DFT results

With DFT-PBE, we obtain for Lu4O4SeS [P2/m] a density of 9.01 g/cm³, an energy above competing phases of 5 meV/atom and a cohesive energy of 6.54 eV/atom.
Calculations on SmMo2Si2C [P4/mmm] with the Hubbard-I limit (on PBEsol, with multiplets scaled to measurement) yield a height of the empty 4f level above the Fermi level of 1.33 eV and a valence of the lanthanide in the Hubbard-I limit of 3.
Calculations on KCuF3 [P4/mbm] with DFT (r2SCAN) yield a computed band gap of 1.24 eV.
Calculations on Mg4RhAu [I4/mcm] with DFT-PBE yield an energy of formation of -0.43 eV per atom.